Calculations on orthorhombic Si4CGe3 [Amm2, No. 38] (under uniaxial strain of +1% in the [010] direction) with PBEsol yield a calculated Eg of 0.0 eV. With PBE, we obtain for zinc-blende GaAs [F-43m, No. 216] (biaxially strained by +1% in the (001) plane) a cell volume per atom of 24 A^3/atom. Measurements on unstrained GaAs (F-43m) find a volume of 22.59 Å³/atom (diffraction). Calculations on hexagonal BN (under uniaxial strain of +1.5% in the [1-100] direction) with rev-vdW-DF2 yield a cell volume per atom of 9 A^3/atom. Experiment gives unstrained BN (P63/mmc) a volume of 9.04 Å³/atom (diffraction). With PBEsol, we obtain for tetragonal FePd3Ni3Al [P-4m2, No. 115] a density of states N(E) averaged over approximately EF ± 0.2 eV of 0.747 states/eV per atom, a spin polarisation near the Fermi level of -41.20 % and a largest local magnetic moment (spin contribution) of 3.052 μ_B. Calculations on rhombohedral InGa2AlO6 [R3, No. 146] (ordered R3 structure with 50% unlike-atom pairs) with PBEsol+D3 (remark: doubtful: it includes the strain energy of another functional's geometry) yield a ΔE relative to the R3 ordered structure (100% unlike pairs) of 2.936 meV atom⁻¹. Calculations on tetragonal VTaO4 [P-4m2, No. 115] with PBE (remark: doubtful: it includes the strain energy of another functional's geometry) yield a formation energy from the elements of -2.4 eV per atom. With PBE, we obtain for an atomically thin sheet of InBr a formation energy from the elements of -0.7 eV per atom. Calculations on monoclinic NbVO5 [Cm, No. 8] with rSCAN yield a calculated Eg of 1.9 eV. With MACE-MPA-0 (machine-learned potential), we obtain for Zr3Si3N8 [R3] (-1.5% biaxial strain in the (0001) plane) an elastic strain energy of 4.343 meV atom⁻¹ and a mean in-plane stress σ∥ (positive = tensile) of -4.053 GPa. Calculations on trigonal Zn2SSe [P3m1, No. 156] with LDA (VWN) yield a calculated Eg of 1.2 eV. Calculations on β-LiAl [Fd-3m, No. 227] (biaxially strained by +1.5% in the (001) plane) with SevenNet-l3i5 (machine-learned potential) yield a cell volume per atom of 16 A^3/atom. Calculations on hexagonal WMoS4 [P-6m2, No. 187] with GFN1-xTB (tight binding) (remark: doubtful: it relaxed to a cell whose proportions differ from the given one's by over 8%; without LO-TO splitting) yield a highest phonon wavenumber at q = 0 (without LO–TO splitting) of 445 cm^-1. With GFN1-xTB (tight binding), we obtain for monoclinic SnGeSi4N8 [Pm, No. 6] a me* of 0.99 m₀. Calculations on rhombohedral Ba4HgCdSn2 [R-3m, No. 166] with LDA (remark: doubtful: it includes the strain energy of another functional's geometry) yield a formation energy from the elements of -0.6 eV per atom. Calculations on trigonal PbMgSeTe [P3m1, No. 156] with RPBE yield a formation energy from the elements of -0.7 eV per atom. Calculations on trigonal Ta3Nb2VN6 [P3, No. 143] (biaxially strained by +1.2% in the (0001) plane) with r2SCAN yield an a-axis length of 5.233 Å, a unit cell dimension c of 5.702 Å, a ρ of 10.60 g/cm³, a mean nearest-neighbour distance of 2.083 Å, a d_min(Nb–first shell) of 2.059 Å and a largest Nb–ligand distance in the first coordination shell of 2.165 Å. With PBE0, we obtain for Cs2O [R-3m] a calculated lowest direct band-gap energy E_dir of 2.587 eV. Experimentally, it has a smallest direct gap of 2.2 eV (powder, 4.2 K, optical absorption). With PET-OMat-S (machine-learned potential), we obtain for tetragonal MnFe2Pd3 [P4/mmm, No. 123] a K0 of 123 GPa. With LDA, we obtain for Ba2LaNbO6 [C2/m] (-3% biaxial strain in the (100) plane) (remark: doubtful) a me* of 0.75 m₀. With HSE06@PBE, we obtain for orthorhombic W2MoO9 [Cmmm, No. 65] (+1.5% [001]/[010] shear strain) a calculated Eg of 1.9 eV. With r2SCAN, we obtain for SrSnN2 [P4/nmm] (at 20 GPa) (remark: doubtful) a hole conductivity effective mass (directional harmonic mean) of 0.880 m₀. With PBE, we obtain for Co2ZrSi6 [P-3m1] (+2% biaxial strain in the (11-20) plane, other dimensions held) a density of states N(E) averaged over approximately EF ± 0.2 eV of 0.314 states/eV per atom, an elastic strain energy of 12.34 meV atom⁻¹ and a mean in-plane stress σ∥ (positive = tensile) of 6.493 GPa. Calculations on monoclinic Ti2IrPtSi4 [Pm, No. 6] (+2.25% [010]/[100] shear strain) with vdW-DF-C09 yield a calculated Eg of 0.0 eV. With PET-OMat-S (machine-learned potential), we obtain for monoclinic Y6ScInN8 [C2/m, No. 12] ((001) biaxial strain, ε∥ = +2%, ε⊥ = 0) an elastic strain energy of 13.00 meV atom⁻¹ and a mean in-plane stress σ∥ (positive = tensile) of 7.098 GPa.